Q: What does DFT-HSE06 give for orthorhombic ScSCl in Pmmn?
A: The computed Eg is 3.05 eV.

Q: What does DFT-HSE06 give for HgAl2Se4 in Fd-3m?
A: The computed Eg is 1.44 eV.

Q: What does DFT-HSE06 give for K3Hg6Sn4F23 in C2/m?
A: The computed Eg is 3.47 eV.

Q: What does DD-r2SCANH with spin-orbit coupling give for hexagonal BaCeCl3F3 in P-6?
A: The computed Eg is 2.79 eV.

Q: What does HSE06+D3 give for orthorhombic PbSnS3 in Pnma?
A: The computed Eg is 1.46 eV.
As measured, PbSnS3 (Pnma) has a band gap of 1.05 eV (orthorhombic).

Q: What does DFT-HSE06 give for monoclinic Bi2CdHfO6 in Pc?
A: The computed Eg is 4.12 eV.

Task: estimate the DFT-HSE06 result for Ca5Si2N6 in C2/m.
Answer: computed Eg 3.45 eV

Q: What does DFT-r2SCAN give for Ti2NbGa in Cmcm?
A: The computed Eg is 0.00 eV.

Q: What does DD-r2SCANH with spin-orbit coupling give for Sr2AsCl in R-3m?
A: The computed Eg is 2.56 eV.

Q: What does DFT-r2SCAN give for monoclinic VO2F in Cc?
A: The computed Eg is 2.08 eV.

Task: estimate the DFT-r2SCAN result for tetragonal LiAuIn4 in I422.
Answer: computed Eg 0.00 eV

Q: What does DFT-HSE06 give for NaSnP in P3m1?
A: The computed Eg is 1.15 eV.
In experiments on NaSnP (P63mc), the band gap is 0.95 eV (powder, diffuse reflectance).

Q: What does DFT-HSE06 give for orthorhombic BaPb2F6 in Immm?
A: The computed Eg is 5.82 eV.

Task: estimate the DD-r2SCANH with spin-orbit coupling result for orthorhombic ZnSiN2.
Answer: computed Eg 5.56 eV

Task: estimate the DFT-HSE06 result for trigonal In2AlF9 in P321.
Answer: computed Eg 6.99 eV

Task: estimate the DFT-HSE06 result for monoclinic Pb2GeS4 in P21/c.
Answer: computed Eg 2.66 eV
In the lab, it shows a band gap of 2.29 eV (α, monoclinic).

Q: What does HSE06+D3 give for orthorhombic ZrBr2Cl2 in Cmmm?
A: The computed Eg is 2.71 eV.

Task: estimate the DFT-r2SCAN result for triclinic K2Be2O3 in P-1.
Answer: computed Eg 3.90 eV

Task: estimate the DD-RSH-CAM with spin-orbit coupling result for tetragonal CdIn4I2Br4 in P4/mnc.
Answer: computed Eg 1.92 eV

Q: What does DFT-HSE06 give for orthorhombic SiNCl in Pmmn?
A: The computed Eg is 3.28 eV.

Q: What does r2SCAN+rVV10 give for orthorhombic SrZnVO4(OH) in P212121?
A: The computed Eg is 3.28 eV.

Q: What does r2SCAN+rVV10 give for cubic Rb2NaBiBr6 in Fm-3m?
A: The computed Eg is 3.49 eV.

Q: What does DFT-HSE06 give for tetragonal Li2Zn3SiAs4 in I-42m?
A: The computed Eg is 1.44 eV.

Q: What does DFT-HSE06 give for orthorhombic MoO2F2 in Fmm2?
A: The computed Eg is 4.38 eV.

Q: What does r2SCAN+rVV10 give for tetragonal RbBa2BiO in P4/mmm?
A: The computed Eg is 0.33 eV.

Task: estimate the DFT-HSE06 result for KCaSb in P4/nmm.
Answer: computed Eg 2.20 eV

Q: What does r2SCAN+rVV10 give for tetragonal Lu4Nb3O12(AsO4) in P-4?
A: The computed Eg is 4.18 eV.

Q: What does DFT-HSE06 give for tetragonal Tl5Se2Br in I4/mcm?
A: The computed Eg is 0.52 eV.

Q: What does DFT-HSE06 give for KSbCl4 in Ama2?
A: The computed Eg is 4.19 eV.

Q: What does HSE06+D3 give for monoclinic Cd(NH3)I in C2/m?
A: The computed Eg is 3.15 eV.

Q: What does DFT-HSE06 give for fergusonite YNbO4?
A: The computed Eg is 5.24 eV.
Measurements on it find a band gap of 4.55 eV (monoclinic fergusonite, powder, UV-vis diffuse reflectance).

Q: What does DFT-r2SCAN give for tetragonal BaBe4As3 in P4/mmm?
A: The computed Eg is 0.00 eV.